Within PBE0, orthorhombic Sc2GaAlN4 (Imm2, no. 44) is found to have a calculated E_g^dir of 2.588 eV. hexagonal MnS (manganese sulfide) (P6_3mc, no. 186) (at 2 GPa) was studied in r²SCAN (remark: doubtful: it includes the strain energy of another functional's geometry), where its enthalpy relative to the NiAs-type phase equals 429.2 meV atom⁻¹. sulvanite Cu3NbS4 (P-43m) was studied in GGA-PBEsol, where its Hill-averaged Poisson ratio equals 0.243, its longitudinal sound velocity v_l (polycrystalline) equals 4.428 km/s, its S-wave velocity of the polycrystalline material equals 2.579 km/s and its elastic Debye temperature θ_D equals 314.7 K. monoclinic Pt2PdNiSi4 (Pm, no. 6) (+1% biaxial strain in the (100) plane) was studied in GGA-PBEsol, where its longest Si bond length in the first coordination shell equals 2.719 Å and its relative change in the (100) interplanar spacing equals -0.846 %. monoclinic Li2MnFeO4 (P2, no. 3) was studied in GGA-PBEsol, where its maximum site-projected spin moment equals 3.695 μB. cubic calcium zirconate (Pm-3m, no. 221) was studied in GGA-PBE, where its Hill-averaged Poisson ratio equals 0.268, its longitudinal sound velocity v_l (polycrystalline) equals 8.026 km/s, its S-wave velocity of the polycrystalline material equals 4.516 km/s and its elastic Debye temperature θ_D equals 616.3 K. tetragonal ordered Mg0.5Zn0.5O (P-4m2, no. 115) was studied in GGA-PBEsol, where its frequency of the lowest Γ-point optical mode (negative values denote imaginary frequencies) equals 181.2 cm-1, its orientationally averaged electronic relative permittivity ε_r,∞ equals 3.798 and its n_avg (long-wavelength limit, mean over directions) equals 1.949. Within GGA-PBEsol, ferroelectric orthorhombic hafnium oxide (+2% biaxial strain in the (001) plane) is found to have a cell volume per atom of 11.2 Å^3/atom. When unstrained HfO2 (P21/c) is measured, the volume is 11.53 Å³/atom (diffraction). 2H-tungsten diselenide (P6_3/mmc, no. 194) was studied in B3PW91, where its calculated E_g equals 1.92 eV. In the lab, it shows a band gap of 1.2 eV (indirect). A 2D form of In2SbAsSe3Te3 was studied in GGA-PBE, where its calculated E_g equals 0.46 eV. MnVSi2 (P21) (-3.6% uniaxial strain along [010]) was studied in GGA-PBEsol, where its net spin moment equals 0.19 μB/atom. trigonal HfTiPtSe6 (P3m1, no. 156) was studied in HSE, where its calculated E_g equals 0.00 eV. Within MACE-MPA-0 (machine-learned potential), hexagonal TaNbW2Te8 (P-6m2, no. 187) (remark: doubtful: it includes the strain energy of another functional's geometry) is found to have an enthalpy of formation of -0.26 eV per atom. Within GFN1-xTB (tight binding), monoclinic Cu7Ga (P2/m, no. 10) (remark: doubtful: it relaxed to a cell whose proportions differ from the given one's by over 8%) is found to have a cell volume per atom of 14.8 Å^3/atom. Within PBE+U, perovskite potassium nickel trifluoride (-1.2% uniaxial strain along [110]) (remark: doubtful) is found to have an average electron effective mass of 2.32 m_e. B31 nickel monosilicide (+1% biaxial strain in the (001) plane) was studied in GGA-PBE, where its cell volume per atom equals 12.4 Å^3/atom. In experiments on unstrained NiSi (Pnma), the volume is 12.10 Å³/atom (diffraction). Within GGA-PBE, monoclinic GaAl2As3 (Cm, no. 8) is found to have a cell volume per atom of 23.7 Å^3/atom. tetragonal ordered Rb0.5K0.5Cl (P4/mmm, no. 123) (+0.5% uniaxial strain along [100]) was studied in r²SCAN (remark: without LO-TO splitting), where its maximum zone-center phonon frequency (no LO-TO splitting) equals 148 cm-1. Within revPBE, SnHfSiO6 (P2221) (P2221 order with 0% unlike pairs) is found to have an enthalpy of formation of -2.22 eV per atom. monoclinic ordered Sc0.75In0.25N (C2/m, no. 12) (C2/m order with 42% unlike pairs) was studied in LAK, where its calculated E_g equals 1.57 eV. alpha-lanthanum sulfide was studied in DFT-LDA, where its calculated E_g equals 0.73 eV. In the lab, La2S3 (phase not stated) shows a band gap of 2.8 eV. Within GGA-PBE, a sheet of NbS2 is found to have a WF of 6.05 eV. Within revTPSS, monoclinic Na3BN2 (P2_1/c, no. 14) (-0.8% biaxial strain in the (100) plane) is found to have a hole conductivity effective mass (directional harmonic mean) of 3.028 m_e. monoclinic HfVN2F2 (Pm, no. 6) was studied in RPBE, where its electronic density of states near the Fermi level (within about 0.2 eV) equals 0.386 states/eV per atom, its electron spin polarization in an energy window around E_F equals 100 % and its maximum site-projected spin moment equals 1.054 μB. BiInSe2Te (R3m) was studied in PET-OMAD-S+D3(BJ) (machine-learned potential), where its cell volume per atom equals 26.4 Å^3/atom. Within PBEsol+D4, rock-salt calcium oxide (+3% biaxial strain in the (001) plane) is found to have a total (electronic + ionic) dielectric constant of 19.6. In the lab, unstrained CaO (Fm-3m) shows a static permittivity of 11.8 (283 K, dielectric measurement at 2 MHz). NiAs-type PtSn (P63/mmc) (-1% uniaxial strain along [11-20]) was studied in optB88-vdW, where its electronic density of states near the Fermi level (within about 0.2 eV) equals 0.411 states/eV per atom, its average electron speed at the Fermi level equals 8.919 10⁵ m/s, its strain energy E_s equals 0.603 meV atom⁻¹ and its axial stress under uniaxial loading (tensile positive) equals -0.919 GPa. Within PBEsol+D3, hexagonal ordered AlSe0.5S0.5 (P-6m2, no. 187) is found to have an average electron effective mass of 0.78 m_e. Within DFT-LDA, hexagonal MoSnSe4 (P-6m2, no. 187) is found to have an electronic density of states near the Fermi level (within about 0.2 eV) of 0.336 states/eV per atom. A 2D form of In3GaSe3S (-1.5% biaxial strain in its plane) was studied in DFT-LDA (remark: doubtful), where its hole conductivity effective mass (directional harmonic mean) equals 0.304 m_e. Within GGA-PBE, trigonal PdNiSi (P3m1, no. 156) is found to have an electronic density of states near the Fermi level (within about 0.2 eV) of 0.418 states/eV per atom, a Drude plasma energy ħω_p averaged over directions of 5.472 eV, a ħω_p,ab of 5.607 eV, a c-axis Drude plasma frequency of 5.191 eV, a direction-averaged resistivity scaling figure of merit (ρ_0λ) of 10.66 10⁻¹⁶ Ω m² and a ρλ figure of merit for basal-plane transport of 10.49 10⁻¹⁶ Ω m². Within r2SCAN+rVV10, hexagonal ScB2N3 (P6_3/mmc, no. 194) is found to have an electronic density of states near the Fermi level (within about 0.4 eV) of 0.210 states/eV per atom.